- Li2CdSnS4 (space group Pmn21), +1.2% biaxial strain in the (001) plane: DFT-PBEsol a 8.036 Å, cell length b 7.018 Å, c lattice constant 6.435 Å, density ρ 3.416 g/cm³, average nearest-neighbor distance ⟨dNN⟩ 2.422 Å, minimum distance from Li to its nearest neighbors 2.407 Å; vs expt.: Li2CdSnS4 (Pmn21): a = 7.955, b = 6.968, c = 6.489 Å (296 K, diffraction, on the paper's own axes)